Calculated properties

## P2SeO7 (space group Pa-3)
r²SCAN shifted to the HSE06 gap results
refractive index n (λ → ∞): 1.87
electronic dielectric constant: 3.48
real part of the complex refractive index at 589 nm: 1.91
Abbe number: 24
direct-transition absorption onset at α = 1 × 10⁴ cm⁻¹: 4.92 eV
theoretical blueshift of the absorption onset from the bandgap: 0.00 eV

## Ag2AuCl6Hg (space group P1, No. 1)
r²SCAN+rVV10 shifted to the HSE06 gap results
refractive index n (λ → ∞): 2.18
electronic dielectric constant: 4.76
real part of the complex refractive index at 589 nm: 2.23
Δn (long-wavelength limit): 0.293
birefringence at 589 nm: 0.342
direct-transition absorption onset at α = 1 × 10⁴ cm⁻¹: 1.59 eV

## ordered Ba0.8Sr0.2Te (space group R-3m, No. 166)
r²SCAN+rVV10 shifted to the HSE06 gap results
refractive index n (λ → ∞): 2.33
electronic dielectric constant: 5.41
real part of the complex refractive index at 589 nm: 2.53
Δn (long-wavelength limit): 0.003
birefringence at 589 nm: 0.004
direct-transition absorption onset at α = 1 × 10⁴ cm⁻¹: 2.77 eV

## Pr2Rb3S6Tb (space group C2/m, No. 12)
r²SCAN+rVV10 shifted to the HSE06 gap results
refractive index n (λ → ∞): 2.16
electronic dielectric constant: 4.65
real part of the complex refractive index at 589 nm: 2.26
Δn (long-wavelength limit): 0.104
birefringence at 589 nm: 0.132
Abbe number: 14

## F6Fr2GdRb (space group Fm-3m, No. 225)
r²SCAN shifted to the HSE06 gap results
refractive index n (λ → ∞): 1.50
electronic dielectric constant: 2.24
real part of the complex refractive index at 589 nm: 1.50
Abbe number: 89
direct-transition absorption onset at α = 1 × 10⁴ cm⁻¹: 8.55 eV
theoretical blueshift of the absorption onset from the bandgap: 1.03 eV

## O7TaY3 (space group P-1, No. 2)
r²SCAN shifted to the HSE06 gap results
refractive index n (λ → ∞): 1.99
electronic dielectric constant: 3.95
real part of the complex refractive index at 589 nm: 2.02
Δn (long-wavelength limit): 0.047
birefringence at 589 nm: 0.051
Abbe number: 40

## C12H6N4 (space group C2/c)
r²SCAN+rVV10 shifted to the HSE06 gap results
refractive index n (λ → ∞): 1.76
electronic dielectric constant: 3.09
real part of the complex refractive index at 589 nm: 1.79
Δn (long-wavelength limit): 0.301
birefringence at 589 nm: 0.327
Abbe number: 31

## Ag3F6Rh (space group Fmmm, No. 69)
r²SCAN shifted to the HSE06 gap results
refractive index n (λ → ∞): 1.81
electronic dielectric constant: 3.26
real part of the complex refractive index at 589 nm: 1.86
Δn (long-wavelength limit): 0.135
birefringence at 589 nm: 0.172
direct-transition absorption onset at α = 1 × 10⁴ cm⁻¹: 3.20 eV

## HfPr2S5 (space group Pnma, No. 62)
r²SCAN shifted to the HSE06 gap results
refractive index n (λ → ∞): 2.77
electronic dielectric constant: 7.68
real part of the complex refractive index at 589 nm: 3.00
Δn (long-wavelength limit): 0.077
birefringence at 589 nm: 0.109
direct-transition absorption onset at α = 1 × 10⁴ cm⁻¹: 2.49 eV

## AsCs2In (space group Amm2, No. 38)
r²SCAN+rVV10 shifted to the HSE06 gap results
refractive index n (λ → ∞): 2.95
electronic dielectric constant: 8.70
real part of the complex refractive index at 589 nm: 2.90
Δn (long-wavelength limit): 0.594
birefringence at 589 nm: 1.419
direct-transition absorption onset at α = 1 × 10⁴ cm⁻¹: 0.67 eV

## C20H18O2 (space group P-1, No. 2)
r²SCAN+rVV10 shifted to the HSE06 gap results
refractive index n (λ → ∞): 1.77
electronic dielectric constant: 3.14
real part of the complex refractive index at 589 nm: 1.81
Δn (long-wavelength limit): 0.212
birefringence at 589 nm: 0.236
Abbe number: 28

## C6H16Cl2N2 (space group P2_1/c, No. 14)
r²SCAN+rVV10 shifted to the HSE06 gap results
refractive index n (λ → ∞): 1.60
electronic dielectric constant: 2.56
real part of the complex refractive index at 589 nm: 1.62
Δn (long-wavelength limit): 0.011
birefringence at 589 nm: 0.012
Abbe number: 60

## CsTl2AlF6 (space group R-3m)
r²SCAN shifted to the HSE06 gap results
refractive index n (λ → ∞): 1.63
electronic dielectric constant: 2.66
real part of the complex refractive index at 589 nm: 1.66
Δn (long-wavelength limit): 0.006
birefringence at 589 nm: 0.005
Abbe number: 37

## Ca2MoO6Ta (space group P2_1/c, No. 14)
r²SCAN+U shifted to the HSE06 gap results
refractive index n (λ → ∞): 2.21
electronic dielectric constant: 4.89
real part of the complex refractive index at 589 nm: 2.32
Δn (long-wavelength limit): 0.024
birefringence at 589 nm: 0.030
direct-transition absorption onset at α = 1 × 10⁴ cm⁻¹: 3.01 eV

## Se4SiTl2Zn (space group I-42m, No. 121)
r²SCAN+rVV10 shifted to the HSE06 gap results
refractive index n (λ → ∞): 2.89
electronic dielectric constant: 8.35
real part of the complex refractive index at 589 nm: 3.40
Δn (long-wavelength limit): 0.149
birefringence at 589 nm: 0.112
direct-transition absorption onset at α = 1 × 10⁴ cm⁻¹: 1.89 eV

## Ga2AsSe4 (space group P4/nnc)
r²SCAN+rVV10 shifted to the HSE06 gap results
refractive index n (λ → ∞): 3.04
electronic dielectric constant: 9.25
real part of the complex refractive index at 589 nm: 3.54
Δn (long-wavelength limit): 0.336
birefringence at 589 nm: 0.652
direct-transition absorption onset at α = 1 × 10⁴ cm⁻¹: 2.33 eV

## AuCl2Rb (space group P6_3/mmc, No. 194)
r²SCAN+rVV10 shifted to the HSE06 gap results
refractive index n (λ → ∞): 1.58
electronic dielectric constant: 2.49
real part of the complex refractive index at 589 nm: 1.60
Δn (long-wavelength limit): 0.162
birefringence at 589 nm: 0.172
Abbe number: 37

## Br6Cs2LiSb (space group Fm-3m, No. 225)
r²SCAN+rVV10 shifted to the HSE06 gap results
refractive index n (λ → ∞): 2.05
electronic dielectric constant: 4.21
real part of the complex refractive index at 589 nm: 2.17
Abbe number: 11
direct-transition absorption onset at α = 1 × 10⁴ cm⁻¹: 3.47 eV
theoretical blueshift of the absorption onset from the bandgap: 0.48 eV

## K2PbMnCl6 (space group C2/m)
r²SCAN+U+rVV10 shifted to the HSE06 gap results
refractive index n (λ → ∞): 1.81
electronic dielectric constant: 3.29
real part of the complex refractive index at 589 nm: 1.86
Δn (long-wavelength limit): 0.027
birefringence at 589 nm: 0.030
Abbe number: 25

## Cl6GdTb (space group C2, No. 5)
r²SCAN+rVV10 shifted to the HSE06 gap results
refractive index n (λ → ∞): 1.70
electronic dielectric constant: 2.90
real part of the complex refractive index at 589 nm: 1.72
Δn (long-wavelength limit): 0.031
birefringence at 589 nm: 0.034
Abbe number: 45

## C10H14B2CdCl4N2O4 (space group P-1, No. 2)
r²SCAN+rVV10 shifted to the HSE06 gap results
refractive index n (λ → ∞): 1.76
electronic dielectric constant: 3.09
real part of the complex refractive index at 589 nm: 1.80
Δn (long-wavelength limit): 0.245
birefringence at 589 nm: 0.269
Abbe number: 28

## GeS (space group Cmcm)
r²SCAN+rVV10 shifted to the HSE06 gap results
refractive index n (λ → ∞): 4.25
electronic dielectric constant: 18.1
real part of the complex refractive index at 589 nm: 6.44
Δn (long-wavelength limit): 1.426
birefringence at 589 nm: 3.786
direct-transition absorption onset at α = 1 × 10⁴ cm⁻¹: 1.52 eV
observed: GeS (Pnma): refractive index = 3.48 (at 589 nm), electronic permittivity = 14.8 (along c)

## BaBiO2Cl (space group Cmcm)
r²SCAN shifted to the HSE06 gap results
refractive index n (λ → ∞): 1.98
electronic dielectric constant: 3.91
real part of the complex refractive index at 589 nm: 2.03
Δn (long-wavelength limit): 0.110
birefringence at 589 nm: 0.121
Abbe number: 28

## CsMgS3Y (space group Cmcm, No. 63)
r²SCAN+rVV10 shifted to the HSE06 gap results
refractive index n (λ → ∞): 2.06
electronic dielectric constant: 4.26
real part of the complex refractive index at 589 nm: 2.14
Δn (long-wavelength limit): 0.074
birefringence at 589 nm: 0.090
Abbe number: 19